{"compound": "Hf2MnNi2", "space_group": "Immm, No. 71", "method": "r²SCAN", "formation energy [eV per atom]": -0.37}
{"compound": "PtPdNiGa", "space_group": "Pmmm, No. 47", "method": "OFR2", "remark": "doubtful: it includes the strain energy of another functional's geometry", "formation energy [eV per atom]": -0.41}
{"compound": "Hf2Ir3Ni3", "space_group": "Pmmm, No. 47", "method": "optPBE-vdW", "remark": "doubtful: it includes the strain energy of another functional's geometry", "formation energy [eV per atom]": -0.66}
{"compound": "USbSe", "space_group": "P4/nmm, No. 129", "method": "SevenNet-0 (machine-learned potential)", "formation energy [eV per atom]": -0.84}
{"compound": "BiSeI", "space_group": "P63mc", "method": "rev-vdW-DF2", "formation energy [eV per atom]": -0.57, "measured": "BiSeI (Pnma): formation enthalpy = -102.4 kJ/mol (powder, 298 K, EMF with an ionic-liquid electrolyte)"}
{"compound": "Re2AlGaSi2", "space_group": "P21/m", "system": "2 + 2 superlattice", "method": "BLYP", "formation energy [eV per atom]": -0.17}
{"compound": "AlGaSnBi2", "space_group": "P4/nmm, No. 129", "system": "1 + 1 superlattice", "method": "MS-PBEl", "remark": "doubtful: it includes the strain energy of another functional's geometry", "formation energy [eV per atom]": 0.14}
{"compound": "HfNbPt2Si2", "space_group": "Pmn21, No. 31", "method": "GAM", "remark": "doubtful: it includes the strain energy of another functional's geometry", "formation energy [eV per atom]": -1.11}
{"compound": "Au4AgIn", "space_group": "Cmmm, No. 65", "method": "mBEEF", "remark": "doubtful: it includes the strain energy of another functional's geometry", "formation energy [eV per atom]": -0.11}
{"compound": "ordered Al0.5In0.5Se", "space_group": "P4/mmm, No. 123", "system": "1 + 1 superlattice", "method": "MACE-MPA-0 (machine-learned potential)", "formation energy [eV per atom]": -0.39}
{"compound": "Sr2Y2O4IBr", "space_group": "P4mm", "system": "1 + 1 superlattice", "method": "vdW-DF2", "remark": "doubtful: it includes the strain energy of another functional's geometry", "formation energy [eV per atom]": -3.23}
{"compound": "Li2RuIrNi2Ga2", "space_group": "P-4m2, No. 115", "system": "2 + 2 superlattice", "method": "r²SCAN", "formation energy [eV per atom]": -0.29}